- AuPd7 (space group C2/m): PET-MAD-S 1.6 (machine-learned potential) speed of sound (shear waves, polycrystal) 1.748 km/s, θ_D^el 236.8 K
- SnAlSeS (space group Ima2): revTPSS (remark: doubtful: it includes the strain energy of another functional's geometry) E_mix (ref. AlSnS2 and AlSnSe2, both I4/mcm) -0.638 meV atom⁻¹
- Ni2C (space group I4/mcm): HSE06 (remark: doubtful) volume per atom 8.9 Å3/atom
- H2InCl5 (space group P1): GW (G₀W₀@r²SCAN) computed smallest direct gap 6.577 eV
- Mg3SrBaO5 (space group Imm2): LDA mean high-frequency relative permittivity 3.915, zero-frequency electronic refractive index (directional average) 1.979
- Ti2AlN (space group R-3m): PBEsol a-axis length 2.960 Å, lattice parameter c 20.52 Å, mass density 4.373 g/cm^3, ⟨d_NN⟩ 2.256 Å [measured: Ti2AlN (hexagonal H phase, P63/mmc): density = 4.3 g/cm³ (calculated from lattice parameters)]
- Cu5Ge (space group R32), +0.8% biaxial strain parallel to (0001): r2SCAN softest optical mode frequency at q = 0 (negative if unstable) 107.6 cm^-1
- Al2AgLi (space group P4/mmm): SCAN electronic density of states near the Fermi level (within about 0.2 eV) 0.297 states/eV per atom, Fermi-surface average of v_F 7.325 10⁵ m/s
- GaYH6 (space group R-3m), +2% biaxial strain parallel to (0001): PBEsol softest optical mode frequency at q = 0 (negative if unstable) 113.3 cm^-1
- RuZrLiAs (space group F-43m): LDA E_f -0.65 eV per atom
- silicon disulfide (space group P3221), at 3 gigapascals: r2SCAN (remark: without LO-TO splitting) highest optical phonon frequency at Γ 561 cm^-1 [measured: SiS2 (bulk chain structure of edge-sharing tetrahedra, Ibam) at ambient pressure: highest zone-centre phonon = 630 cm⁻¹ (Raman)]
- Rh2Co3Ta3 (space group Amm2): LDA electronic density of states near the Fermi level (within about 0.4 eV) 0.885 states/eV per atom
- GaCuSeTe (space group I212121): HSE06 volume per atom 24.9 Å3/atom
- Cu2Ni (space group I4/mmm), -2.4% uniaxial strain parallel to [110]: r2SCAN average lateral strain 1.047 %
- NiCo2RuSi8 (space group P4/mmm), +3% equibiaxial strain in (001), other strain components zero: HSE06 computed band gap E_g 0.00 eV
- Co6ZnGaSi4 (space group P6/mmm): PBEsol bulk elastic modulus 188 GPa